crystal, symmetry, system, measured, functional, volume [Å³ per atom]
B2 iron monoaluminide, -, -2% uniaxial strain along [001], unstrained FeAl (Pm-3m): volume = 12.32 Å³/atom (diffraction), DFT (PBEsol), 11.5
triclinic Ba4Hf3ZrS12, P-1, -2% uniaxial strain along [001], -, r2SCAN meta-GGA, 24.4